First-principles data

Task: estimate the PBEsol result for MnP-type PdGe (Pnma).
Answer: volume 15.8 Å³ per atom
Experimentally, it has a volume of 15.75 Å³/atom (diffraction).

Q: What does MACE-MPA-0 (machine-learned potential) give for NbTaCN (P3m1) (SL with (m, n) = (4, 4))?
A: The volume is 11.3 Å³ per atom.

Q: What does PBEsol give for Zr2CN (P-6m2) (SL with (m, n) = (2, 2))?
A: The volume is 12.3 Å³ per atom.

Task: estimate the PBE result for AlInGaP2As (Pmm2) (2 + 2 superlattice).
Answer: volume 23.5 Å³ per atom

Q: What does MACE-MPA-0 (machine-learned potential) give for WNb (Pm-3m) (SL with (m, n) = (1, 1))?
A: The volume is 17.1 Å³ per atom.

Task: estimate the PBE result for SnTiSr2O6 (R-3m) (SL with (m, n) = (2, 2)).
Answer: volume 13.0 Å³ per atom

Q: What does SevenNet-0 (machine-learned potential) give for SnHfO4 (P2_1/c)?
A: The volume is 12.7 Å³ per atom.

Task: estimate the PET-OMAD-S (machine-learned potential) result for SnBiPtPd (P3m1) (SL with (m, n) = (1, 1)).
Answer: volume 21.1 Å³ per atom

Task: estimate the r2SCAN result for LiNaSb2Se4 (Pmm2) (SL with (m, n) = (3, 3)).
Answer: volume 24.6 Å³ per atom

Q: What does LDA give for Cu2ClBr (Pmc2_1)?
A: The volume is 19.6 Å³ per atom.

Task: estimate the CHGNet 0.3.0 (machine-learned potential) result for Cd2TeSe (P4/mmm) (SL with (m, n) = (1, 1)).
Answer: volume 26.6 Å³ per atom

Task: estimate the MACE-MPA-0 (machine-learned potential) result for nickel monocarbide (Cmcm).
Answer: volume 8.1 Å³ per atom

Q: What does PBE+D3(BJ) give for InTlK2O2Se2 (Pmm2) (SL with (m, n) = (1, 1))?
A: The volume is 26.7 Å³ per atom.

Task: estimate the r2SCAN result for NiCoSSe (P3m1) (SL with (m, n) = (1, 1)).
Answer: volume 13.8 Å³ per atom

Task: estimate the LDA result for lanthanum digermanide (P6/mmm).
Answer: volume 22.7 Å³ per atom

Task: estimate the PET-OMat-S (machine-learned potential) result for SnGe3Te4 (Cm).
Answer: volume 29.7 Å³ per atom

Task: estimate the PBE result for tetragonal PbTiO3 (P4mm).
Answer: volume 14.1 Å³ per atom
Measurements on it find a volume of 12.66 Å³/atom (90 K, diffraction).

Task: estimate the SevenNet-l3i5 (machine-learned potential) result for MoWNb (Fmm2).
Answer: volume 16.7 Å³ per atom

Task: estimate the PBE result for Cu4TiS4 (I-42m).
Answer: volume 17.7 Å³ per atom

Task: estimate the PET-OMat-S+D3(BJ) (machine-learned potential) result for SbAsS2I2 (Pmc2_1) (SL with (m, n) = (4, 4)).
Answer: volume 27.8 Å³ per atom

Task: estimate the LDA result for ZnSnO2 (P4/nmm) (2 + 2 superlattice).
Answer: volume 13.6 Å³ per atom

Task: estimate the SevenNet-0 (machine-learned potential) result for tungsten digermanide (I4/mmm).
Answer: volume 15.5 Å³ per atom

Q: What does LDA give for cubic strontium titanate (Pm-3m)?
A: The volume is 11.5 Å³ per atom.
Measurements on it find a volume of 11.91 Å³/atom (diffraction).

Task: estimate the PBE result for HfZrSnSiO8 (I-4m2) (1 + 1 superlattice).
Answer: volume 12.3 Å³ per atom